Sr(N3)2 (Fddd); r²SCAN+D3; low-frequency dielectric constant: 6.1; vs experiment: static permittivity 8.3
scheelite-type HfGeO4; r²SCAN+rVV10; energy of cohesion: 6.59 eV atom⁻¹
PbVO2(SeO3)F (Pbca); r²SCAN+D3; lattice parameter along the a axis: 8.101 Å; length of lattice vector b: 12.914 Å; unit-cell parameter c: 9.783 Å; vs experiment: a = 8.147, b = 13.026, c = 9.812 Å (293 K, diffraction, on the paper's own axes)
ZnSnSb2 (I-42d); r²SCAN0; calculated band gap: 1.35 eV; vs experiment: band gap 0.4 eV (chalcopyrite, 298 K)
CaCuP2O7 (P21/c); PBE0 (remark: of the electrons alone, at long wavelengths); index of refraction: 1.67; birefringence Δn: 0.0568
klockmannite CuSe; optB86b-vdW; heat of formation: -0.10 eV atom⁻¹; vs experiment: formation enthalpy -39.5 kJ/mol, or -0.205 eV/atom (α, 298.15 K, direct synthesis calorimetry)
Mn3O4 (I41/amd), on the r2SCAN+U structure; RPA; bulk modulus: 140 GPa; vs experiment: bulk modulus 137.4 GPa
LuCoC2 (Amm2); vdW-DF3-opt2; heat of formation: -0.40 eV atom⁻¹
hexagonal Laves phase LaOs2; GGA-PBEsol; lattice parameter along the a axis: 5.317 Å; unit-cell parameter c: 9.154 Å; vs experiment: a = 5.419, c = 9.083 Å (MgZn2 type (C14))
LaNi12B6 (Cmc21); r²SCAN; heat of formation: -0.41 eV atom⁻¹
Mg10Si3O14(OH)4 (Pnn2); revPBE+D3; heat of formation: -2.51 eV atom⁻¹; vs experiment: Mg10Si3O14(OH)4 (superhydrous B, Pnnm): formation enthalpy -9328 kJ/mol, or -2.762 eV/atom (298 K, drop-solution calorimetry)
alpha-KHF2 (I4/mcm), with r2SCAN cell and atomic positions; AFQMC; energy of cohesion: 3.66 eV atom⁻¹
KV4O10 (Cmcm); PBE+U; cell volume per atom: 14.0 Å³/atom; vs experiment: volume 13.26 Å³/atom (diffraction)
PbO-type FeTe; r²SCAN0; cell volume per atom: 29.8 Å³/atom; vs experiment: FeTe (P63/mmc): volume 17.67 Å³/atom (diffraction)
TmPt2 (Fd-3m); PBE+D3; cell volume per atom: 18.0 Å³/atom; vs experiment: volume 17.97 Å³/atom (diffraction)
tetragonal Ta5Si3; OFR2; cell volume per atom: 15.6 Å³/atom; vs experiment: volume 15.44 Å³/atom (diffraction)
double perovskite Ba2MgWO6; revPBE (remark: the highest of several); longitudinal-optical (LO) phonon frequency at the Brillouin zone center: 660 cm⁻¹
YCrO4 (I41/amd); rVV10; cell volume per atom: 13.5 Å³/atom; vs experiment: volume 13.17 Å³/atom (diffraction)
kagome metal CsTi3Bi5; B3LYP; bulk modulus: 22 GPa
CsSmCdSe3 (Cmcm); HSEsol; cell volume per atom: 31.6 Å³/atom; vs experiment: volume 31.66 Å³/atom (153 K, diffraction)
thortveitite-type Mn2P2O7; HSE06+D3 (remark: D3 may have made this false); calculated minimum direct band gap: 5.41 eV
CuP2 (P21/c), with r2SCAN cell and atomic positions; HISS; calculated band gap: 1.86 eV; vs experiment: band gap 1.55 eV (optical absorption edge at room temperature)
alpha-InCl (P213); HSE; cell volume per atom: 31.0 Å³/atom; vs experiment: volume 29.56 Å³/atom (diffraction)
Pr3Ga3Ge2O10S3 (P-62c); B3LYP; heat of formation: -2.32 eV atom⁻¹
RbSb (P212121), cell and ions relaxed in r2SCAN+rVV10; r²SCANh; calculated band gap: 1.27 eV; vs experiment: band gap 0.88 eV
A15 V3Ge (Pm-3n); PBE+D3; cell volume per atom: 12.9 Å³/atom; vs experiment: volume 13.61 Å³/atom (diffraction)
cubic GaMo4S8; GGA-PBEsol; lattice parameter along the a axis: 9.668 Å; vs experiment: a = 9.73 Å (single crystal, X-ray diffraction)
Th3P4-type La3S4; PBE+D3; lattice parameter along the a axis: 8.638 Å; vs experiment: a = 8.72 Å
spinel CuV2S4; GGA-PBEsol; calculated band gap: 0.00 eV; vs experiment: band gap 0 eV (spinel, a metal, no gap)
ZnWO4 (P2/c); AM05; elastic stiffness constant C33: 283 GPa; elastic stiffness constant C44: 62.9 GPa; elastic stiffness constant C66: 21.4 GPa
Bi4Ge3O12 (I-43d); revPBE+D3; lattice parameter along the a axis: 10.546 Å; vs experiment: a = 10.52 Å
marcasite-type OsSb2, with r2SCAN cell and atomic positions; HISS; calculated minimum direct band gap: 1.70 eV